## NiCu2Zn in P4/mmm
PBE results
cell parameter a: 3.601 Å
c: 3.706 Å
calculated density: 8.676 g cm⁻³
average nearest-neighbor distance: 2.547 Å
distance from nickel to the closest atom in its first coordination shell: 2.547 Å
d_max from Ni to its first coordination shell: 2.584 Å
experiment: a = 3.635, c = 3.635 Å

## NbW2CN2 in P3m1
SevenNet-0 (machine-learned potential) results
K0: 307 GPa